Q: What does rev-vdW-DF2 give for the (010) surface of GeSi2N4 (P21/m) (5.9 Å film) (remark: doubtful: it includes the strain energy of another functional's geometry)?
A: The surface energy is 2.61 J/m².

Q: What does PBE give for VTa₂C₃(001) surface (Immm) (slab thickness = 4.7 Å)?
A: The mean distance to the nearest neighbour is 2.143 Å, the distance between the film's outermost nuclei is 3.075 Å and the shortest distance between two atoms is 2.100 Å.

Task: estimate the PBE result for the neutral Nb vacancy in A15 triniobium germanide (32-atom supercell) (remark: doubtful: the average over energy may be far from the value at the Fermi level itself, and can even change the other way).
Answer: density of states within about 0.4 eV of the Fermi level 0.925 states/eV per atom

Task: estimate the PBE result for Co₂LaGe₂ (I4/mmm).
Answer: formation energy -0.58 eV per atom

Task: estimate the rev-vdW-DF2 result for an isolated sheet of CdI2-type iron dichloride (2L).
Answer: density of states within about 0.2 eV of the Fermi level 0.804 states/eV per atom, spin polarisation near the Fermi level -100 % and largest spin moment on one atom 3.498 μB

Q: What does PBE+D4 give for P at the S position in GaIn₃Se₃S (P3m1) (1/4 substitution) (remark: doubtful: it includes the strain energy of another functional's geometry)?
A: The substitution energy is 1.90 eV.

Task: estimate the HSEsol result for a neutral B-on-As antisite defect (site 1 of 3) in AlBAs₂ (I2₁2₁2₁) (32-atom supercell) (remark: doubtful: the k-mesh, or the interpolation on it, may be too coarse).
Answer: computed widest gap near the Fermi level 0.453 eV, net spin moment of the cell 0.245 μB and largest spin moment on one atom 0.039 μB

Q: What does PET-OMat-S (machine-learned potential) give for MoNb (I4₁/amd)?
A: The volume is 16.9 Å³ per atom.

Q: What does SevenNet-0 (machine-learned potential) give for AlTi₂La₃O₉ (P3̄m1)?
A: The formation energy is -3.25 eV per atom.

Task: estimate the HSE06@PBE result for the (100) surface of HfGeO4 (Cmmm) (6.6 Å film).
Answer: electron affinity 6.14 eV

Q: What does HSE06 give for an isolated sheet of pyrochroite H₂MnO₂ (1-layer-thick film) (remark: not the ground state)?
A: The net magnetic moment is 1.00 μB per atom.

Task: estimate the PBEsol result for IrTe₂ (iridium ditelluride) (C2/m).
Answer: formation energy -0.32 eV per atom

Q: What does PBEsol give for ScB₂ (scandium diboride) (Cmmm)?
A: The lattice constant a is 3.125 Å, the lattice constant b is 5.415 Å, the lattice constant c is 3.484 Å, the density is 3.751 g/cm³, the mean distance to the nearest neighbour is 2.039 Å and the mean distance from Sc to its 12 nearest neighbours is 2.508 Å.
Experimentally, ScB2 (hexagonal, P6/mmm) has a density of 3.67 g/cm³.

Task: estimate the PBE result for a neutral F vacancy in CaFCl (P63/mmc) (24-atom cell, from the pure elements).
Answer: formation energy 6.34 eV

Task: estimate the LDA result for an isolated sheet of H₄CdZnO₄ (P2/m) (2L).
Answer: electron affinity 2.18 eV

Task: estimate the r2SCAN result for the (100) face of Sc₂O₃ (scandium sesquioxide) (C2/m) (slab thickness = 22.5 Å).
Answer: mean distance to the nearest neighbour 2.037 Å, distance between the film's outermost nuclei 21.22 Å and shortest distance between two atoms 1.990 Å

Task: estimate the r2SCAN+rVV10 result for WC-type niobium(III) nitride(112̄0) surface (slab thickness = 8.8 Å).
Answer: density of states within about 0.2 eV of the Fermi level 0.516 states/eV per atom

Task: estimate the LDA result for Ga₂BAsSb₂(100) surface (Imm2) (slab thickness = 4.0 Å).
Answer: surface energy 0.53 J/m²

Task: estimate the WC result for the (001) surface of Ti3CN2 (Immm) (4.5 Å film).
Answer: density of states within about 0.2 eV of the Fermi level 0.299 states/eV per atom

Task: estimate the SCAN result for Sc substituting for Mo in a sheet of WMoS3Se (16.7% Sc) (remark: doubtful).
Answer: work function 5.92 eV

Task: estimate the PBEsol result for SnSrP(100) surface (P4/nmm) (slab thickness = 6.5 Å).
Answer: work function 3.34 eV

Q: What does PET-OMat-S (machine-learned potential) give for InAgRb₂Cl₆ double perovskite (Fm3̄m)?
A: The volume is 29.4 Å³ per atom.

Task: estimate the PBEsol result for the (10-10) surface of 4H-ZnSe (P63mc) (10.3 Å film).
Answer: electron affinity 4.15 eV
When ZnSe (cubic, F-43m) is measured, the electron affinity is 4.09 eV.

Task: estimate the PBEsol result for Sc substituting for Zr in C15 ZrV2 (Fd-3m) (1 in 8).
Answer: lattice constant a 7.261 Å, mean distance from the doped site to its 16 nearest neighbours 3.055 Å and change in volume per atom 0.131 %

Task: estimate the PBEsol result for thortveitite (scandium pyrosilicate).
Answer: volume 11.5 Å³ per atom
In the lab, Sc2Si2O7 (C2/m) shows a volume of 11.47 Å³/atom (diffraction).

Q: What does PBE give for Lu at the Hf position in NbTaHfC₃ (P3m1) (1/4 substitution)?
A: The density of states within about 0.4 eV of the Fermi level is 0.277 states/eV per atom.

Task: estimate the PBE result for Cd₂SeTe(112̄0) surface (P3m1) (slab thickness = 6.8 Å).
Answer: ionization potential 5.61 eV

Task: estimate the PBEsol result for the neutral P vacancy in Ni₃Mg₂P (R3̄m) (24-atom supercell, elemental reference states) (remark: doubtful: it includes the strain energy of another functional's geometry).
Answer: formation energy 3.38 eV

Task: estimate the PBEsol result for Pb at the Al position (site 3 of 3) in Al₅BN₆ (R3) (1/20 substitution).
Answer: net spin moment of the cell 0.924 μB and largest spin moment on one atom 0.140 μB

Task: estimate the HSEsol result for the (100) surface of Cd2ZnS3 (I-4m2) (8.1 Å film).
Answer: computed smallest direct gap 2.720 eV

Q: What does HSE06@PBE give for scheelite-type lead tungsten oxide (I4₁/a)?
A: The computed smallest direct gap is 4.839 eV.
Experiment gives it an optical gap of 3.8 eV (Urbach fit of room-temperature absorption edge).

Task: estimate the MACE-MPA-0 (machine-learned potential) result for the (010) surface of Na2CuF4 (P21/c) (13.8 Å film).
Answer: surface energy 0.51 J/m²